Calculated properties

According to r²SCAN+D4, a (0 1 0)-oriented surface of aluminum telluride AlTe$_3$ [Ibam, orthorhombic] (remark: perhaps lowered by a distortion) has an E$_{surf}$ of 0.1 J/m². According to r²SCAN, against HSE06's band edges, a nickel atom occupying a copper lattice site ($\mathrm{Ni_{Cu}}$) in lithium copper aluminum sulfide LiCuAl$_2$S$_4$ [I$\bar{4}$, tetragonal] has a defect donor level below the conduction band edge of 2.49 eV, an acceptor ionisation energy (E$_A$ − E$_V$) of 2.90 eV, an ionisation energy of the defect's deepest level with respect to the closer band edge of 1.14 eV, an acceptor PL peak energy of 2.22 eV and a defect capture barrier E$_b$ (classical) of 4.60 eV. According to DFT-r2SCAN, Mo13Sb2 [I4/mmm] has a calculated density of 9.63 g/cc, an energy above the convex hull of competing phases of 32 meV per atom, an atomisation energy per atom of 5.19 eV per atom and a density of states at the Fermi level of 0.63 per eV per atom. At the the study of doping limits (r²SCAN+rVV10, against HSE06's band edges) level, orthorhombic Ca$_3$AsN shows a p-type doping limit above the VBM of -0.24 eV and an n-type doping limit below the conduction band minimum of -0.59 eV. At the r²SCANh level, Ba7CrNb16O48 [Pm] shows a calculated density of 5.45 g/cc and an energy above the convex hull of competing phases of 26 meV per atom. According to DFT-HSE06, CsAs$_2$Se$_3$ [Pnma, orthorhombic] has a calculated minimum vertical gap between the valence and conduction bands of 2.22 eV. At the r²SCAN+rVV10 level, the (110) surface of Ba3Pt2Bi7 [P2/m] (remark: perhaps lowered by a distortion) shows an E$_{surf}$ of 0.5 J/m². According to DFT-PBEsol, davemaoite (monocalcium silicate) [Pm$\bar{3}$m, cubic] has a cell volume per atom of 9 Å³ per atom. Measurements on CaSiO3 (P-1) find a volume of 13.26 Å³/atom (diffraction). At the DFT-r2SCAN level, the thorium titanium oxide ThTiO$_4$ [I4$_1$/a, tetragonal] shows an elastic shear modulus of 45 GPa and an E of 124 GPa. According to r²SCAN+U, La$_{15}$Cu$_{16}$O$_{45}$(BO$_3$) [Cm, monoclinic] has an incompressibility of 160 GPa. According to DFT-HSE06, the calcium lead selenide Ca$_3$PbSe$_4$ [P2/c, monoclinic] has a calculated electronic band gap of 3.2 eV. According to DFT-r2SCAN, Tc4Pd3Zn [P-6m2] has a cell volume per atom of 14 Å³ per atom. According to DFT-r2SCAN, In2SiO5 [P-1] has a calculated density of 5.71 g/cc, an energy above the convex hull of competing phases of 29 meV per atom and an atomisation energy per atom of 5.23 eV per atom. According to DFT-r2SCAN, the titanium tungsten arsenide TiW$_7$As$_2$ [Pmma, orthorhombic] has a calculated density of 15.31 g/cc, an energy above the convex hull of competing phases of 106 meV per atom, an atomisation energy per atom of 6.74 eV per atom and a density of states at the Fermi level of 0.38 per eV per atom. According to DFT-r2SCAN, the rubidium calcium mercury fluoride Rb$_2$CaHgF$_6$ [P2$_1$/c, monoclinic] has an incompressibility of 54 GPa. At the DFT-r2SCAN level, the zirconium tin oxide ZrSn$_2$O$_6$ [P$\bar{3}$1m, trigonal] shows a ΔH$_f$ of -2.4 eV per atom. According to r²SCANh, Ag$_{16}$AuB$_{15}$O$_{32}$ [P1, triclinic] has a total magnetic moment per atom of 0.0 μB per atom. According to DFT-r2SCAN, Lu3ZnPO3F2 [R-3m] has a ΔH$_f$ of -3.3 eV per atom. At the DFT-r2SCAN level, Ba$_{20}$O$_{19}$(O$_2$) [I4/m, tetragonal] shows a total magnetic moment per atom of 0.0 μB per atom. At the r²SCAN+rVV10 level, the potassium lithium scandium telluride KLiSc$_2$Te$_4$ [Cmcm, orthorhombic] shows an incompressibility of 39 GPa. According to DFT-r2SCAN, In2SnO4 [Fd-3m] has an elastic shear modulus of 11 GPa and an E of 33 GPa. According to DFT-r2SCAN, MnCo intermetallic [P4mm, tetragonal] has a calculated electronic band gap of 0.0 eV. At the DFT-r2SCAN level, KBaScPoO$_6$ [F$\bar{4}$3m, cubic] shows a cell volume per atom of 14 Å³ per atom. At the r²SCAN+rVV10 level, Cu(N$_2$)(AsF$_6$) [P2$_1$2$_1$2$_1$, orthorhombic] shows an incompressibility of 13 GPa. According to r²SCAN+rVV10, a (1 2 0)-oriented surface of magnesium indium tin nitride MgIn$_2$SnN$_4$ [Pmn2$_1$, orthorhombic] has an E$_{surf}$ of 1.8 J/m². At the r²SCAN+rVV10 level, GdZn$_2$RuN$_{16}$H$_{32}$Cl$_8$ [P2/m, monoclinic] shows a cell volume per atom of 10 Å³ per atom. According to r²SCAN+rVV10, GdBi11Ge12Te36 [P3] (remark: the magnetic order is undecided) has a maximum local magnetic moment of 7.03 μ_B, a μ_0M_s of 0.04 T and an energy gain of the FM state over the most stable alternative spin configuration of 0.0 meV per magnetic atom. At the DFT-r2SCAN level, cesium vanadium trioxide [Pbcm, orthorhombic] shows an incompressibility of 25 GPa. Experimentally, CsVO3 (Pbcm) has a bulk modulus of 62.9 GPa (single crystal, linear P-V fit, diamond-anvil single-crystal XRD). At the r²SCAN+rVV10 level, Nb4Mo10P7S14 [P321] shows a cell volume per atom of 17 Å³ per atom. At the DFT-r2SCAN level, the (112) surface of Gd3In5 [Cmcm] shows a work function Φ of 3.9 eV. According to DFT-r2SCAN, Ge$_5$As$_4$ [P2$_1$/m, monoclinic] has a cell volume per atom of 41 Å³ per atom. According to DFT-r2SCAN, the barium bismuth ruthenium oxide Ba$_2$BiRuO$_6$ [P6$_3$/mmc, hexagonal] has a calculated density of 7.03 g/cc, an energy above the convex hull of competing phases of 26 meV per atom and an atomisation energy per atom of 4.99 eV per atom.